[HSE06@PBE] MoSeTe (P3m1): calculated electronic band gap = 0.63 eV
[GFN1-xTB (tight binding)] gamma-CuBr (F-43m), started as zinc blende: calculated electronic band gap = 2.18 eV [experiment: band gap = 2.94 eV (cubic, 293 K)]
[RPBE] Mn2Fe2PtNi5 intermetallic (P4mm), -1% axial strain in the [001] direction: calculated electronic band gap = 0.00 eV
[DFT (LDA)] AlGaN2 (P3m1), -2% biaxial strain in the (11-20) plane: calculated electronic band gap = 3.07 eV
[PW91] Ga6P3As2Sb (P3m1): calculated electronic band gap = 0.00 eV
[GLLB-SC] CdSrPF (P4/nmm), at the lattice parameters of BaCdPF: calculated electronic band gap = 2.20 eV
[DFT-HSE06] SnSSe (P-3m1): calculated electronic band gap = 1.04 eV [experiment: SnSSe (alloy, P-3m1): band gap = 1.59 eV (nanostructure, diffuse reflectance)]
[DFT-PBEsol] olivine lithium iron(II) phosphate, under biaxial strain of -3% in the (001) plane (remark: not the ground state; doubtful: the gap is so narrow that the bands may be crossed or inverted): calculated electronic band gap = 0.10 eV
[DFT-r2SCAN] ordered Cd0.75Zn0.25Se0.25Te0.75 (R3m), at a pressure of 1.5 GPa: calculated electronic band gap = 0.91 eV
[HSE06@PBE] ordered NaBiTe1.5Se0.5 (Imm2): calculated electronic band gap = 0.85 eV
[DFT-PBE] SrSnMoO6 (P312): calculated electronic band gap = 1.95 eV
[DFT-PBE] Li2TaNbO6 (Pmm2), +1.2% shear strain between [010] and [001]: calculated electronic band gap = 1.91 eV
[DFT-HSE06] ordered Cd0.5Zn0.5O (P3m1), uniaxial [0001] strain of -3%, laterally clamped: calculated electronic band gap = 1.23 eV
[DFT (LDA)] strontium zinc fluoride SrZnF4 (Cmc21), at the lattice parameters of BaZnF4: calculated electronic band gap = 4.12 eV
[DFT-HSE06] Be2KBO3F2 (R-3c): calculated electronic band gap = 8.06 eV [experiment: Be2KBO3F2 (R32): optical gap = 8.45 eV (UV absorption edge)]
[DFT-PBEsol] ordered Li2Sn0.5Si0.5P2 (Amm2): calculated electronic band gap = 0.00 eV
[optB86b-vdW] InAuSe (P4/mmm): calculated electronic band gap = 0.00 eV
[HSE06@PBE] ordered Ga1.5Al0.5O3 (Cm): calculated electronic band gap = 4.15 eV [experiment: Ga1.5Al0.5O3 (alloy, monoclinic beta, C2/m): band gap = 5.15 eV (film, XPS energy loss onset)]
[PBE+SOC] SiSn (P63mc): calculated electronic band gap = 0.15 eV
[GLLB-SC] ordered In0.75Ga0.25Se0.75S0.25 (P3m1), under biaxial strain of +0.5% in the (0001) plane: calculated electronic band gap = 0.96 eV
[HSE06@PBE] ordered Mg0.5Zn0.5O (P3m1), P3m1-type order, 33% pairs of dissimilar atoms: calculated electronic band gap = 3.43 eV [experiment: Mg0.5Zn0.5O (alloy): band gap = 4.5 eV (film, metastable solid solution)]
[DFT-PBEsol] ordered Ge0.25Si0.75O2 (C2), at a pressure of 16 GPa: calculated electronic band gap = 4.64 eV
[HSEsol] zinc-blende GaP (F-43m): calculated electronic band gap = 2.18 eV [experiment: band gap = 2.25 eV (p-type)]
[DFT-PBE] matlockite (PbFCl) (P4/nmm): calculated electronic band gap = 3.46 eV [experiment: band gap = 5.2 eV (single crystal, reflection spectroscopy)]